Calculated properties

1. MgSe (P63mc), on the lattice of MgS: DFT-PBE lowest optical-branch frequency at the BZ center (negative for an imaginary mode) 28.18 1/cm, direction-averaged optical dielectric constant 4.673 [lab value: unstrained MgSe (rock-salt, Fm-3m): electronic permittivity = 5.95]
2. BaAlSiH (P3m1, #156), biaxial ε∥ = -2.4%, (0001) plane: PET-MAD-S 1.6 (machine-learned potential) lowest optical-branch frequency at the BZ center (negative for an imaginary mode) 141.0 1/cm
3. ZrTiV2O8 (Cm): MACE-MPA-0 (machine-learned potential) lowest optical-branch frequency at the BZ center (negative for an imaginary mode) 67.33 1/cm
4. TiTaC2 (P4/mmm, #123), uniaxial [100] strain of +2%, laterally clamped: DFT-PBEsol lowest optical-branch frequency at the BZ center (negative for an imaginary mode) 234.8 1/cm
5. LaBiS3 (P3m1), on the lattice of LaYS3: DFT-PBE lowest optical-branch frequency at the BZ center (negative for an imaginary mode) 59.17 1/cm, direction-averaged optical dielectric constant 10.07
6. HfSnSi2O8 (I-4m2), +4.5% shear strain between [100] and [001]: DFT-PBE lowest optical-branch frequency at the BZ center (negative for an imaginary mode) 127.0 1/cm, direction-averaged optical dielectric constant 3.980, long-wavelength index of refraction (isotropic average) 1.995
7. PtPd2 (I4/mmm, #139): DFT-PBE lowest optical-branch frequency at the BZ center (negative for an imaginary mode) 109.8 1/cm
8. ordered Al0.25In0.75As (P-43m, #215), lattice fixed to that of AlIn3P4: DFT-r2SCAN lowest optical-branch frequency at the BZ center (negative for an imaginary mode) 36.52 1/cm
9. β-MoSi2: DFT-PBEsol lowest optical-branch frequency at the BZ center (negative for an imaginary mode) 193.3 1/cm
10. Co2Pt3Si10 (I4/mmm, #139): MACE-MPA-0 (machine-learned potential) lowest optical-branch frequency at the BZ center (negative for an imaginary mode) 16.05 1/cm
11. ordered Ge0.25Si0.75 (P3m1, #156), biaxial ε∥ = -2.4%, (0001) plane: PET-OMat-S (machine-learned potential) lowest optical-branch frequency at the BZ center (negative for an imaginary mode) 87.51 1/cm
12. Cd2AsBr (R3m, #160): PBE+D3 lowest optical-branch frequency at the BZ center (negative for an imaginary mode) 32.79 1/cm
13. ScCu2GaO4 (C2/m, #12): MACE-MPA-0 (machine-learned potential) lowest optical-branch frequency at the BZ center (negative for an imaginary mode) 86.12 1/cm
14. ordered Cd0.5Hg0.5S (P-4m2, #115), uniaxial strain ε = -1% along [110]: DFT-PBEsol lowest optical-branch frequency at the BZ center (negative for an imaginary mode) 33.42 1/cm
15. ordered W0.375Mo0.625N (Cm, #8): PET-OMAD-S (machine-learned potential) lowest optical-branch frequency at the BZ center (negative for an imaginary mode) -68.15 1/cm
16. CsScHf2O6 (Amm2, #38): MACE-MPA-0+D3(BJ) (machine-learned potential) lowest optical-branch frequency at the BZ center (negative for an imaginary mode) 87.14 1/cm
17. hexagonal Gd2O3 (P-3m1, #164), uniaxial strain ε = -1.5% along [1-100]: DFT-r2SCAN lowest optical-branch frequency at the BZ center (negative for an imaginary mode) 103.7 1/cm
18. NaBiF2Br2 (P4mm, #99): DFT-PBEsol lowest optical-branch frequency at the BZ center (negative for an imaginary mode) 38.92 1/cm
19. AgHF2 (R-3m, #166), lattice fixed to that of NaHF2: DFT-r2SCAN lowest optical-branch frequency at the BZ center (negative for an imaginary mode) 137.0 1/cm, direction-averaged optical dielectric constant 2.519, long-wavelength index of refraction (isotropic average) 1.587
20. YAlO3 (R-3c, #167): DFT-r2SCAN lowest optical-branch frequency at the BZ center (negative for an imaginary mode) 31.98 1/cm, direction-averaged optical dielectric constant 3.947, long-wavelength index of refraction (isotropic average) 1.987, refractive index difference ne − no -0.046 [lab value: YAlO3 (Pnma): size of the birefringence = 0.017 (single crystal, at 589 nm); YAlO3 (orthorhombic distorted perovskite (Pbnm), Pnma): electronic permittivity = 3.7 (single crystal, along c, 300 K, spectroscopic ellipsometry); YAlO3 (orthorhombic, Pnma): refractive index = 1.938 (single crystal, at 589 nm, birefringent)]
21. B20 CoGe (P213), at 8 GPa: PET-MAD-S 1.6 (machine-learned potential) lowest optical-branch frequency at the BZ center (negative for an imaginary mode) 151.7 1/cm
22. SnSiO4 (Cmmm), +2.4% biaxial strain in the (010) plane, other dimensions held: MACE-MPA-0 (machine-learned potential) lowest optical-branch frequency at the BZ center (negative for an imaginary mode) 172.1 1/cm
23. Sr2SBr2 (Ibam, #72): MACE-MPA-0 (machine-learned potential) lowest optical-branch frequency at the BZ center (negative for an imaginary mode) -29.13 1/cm
24. BaAlSi (P-6m2, #187), biaxial ε∥ = -0.5%, (0001) plane: DFT-r2SCAN lowest optical-branch frequency at the BZ center (negative for an imaginary mode) 116.4 1/cm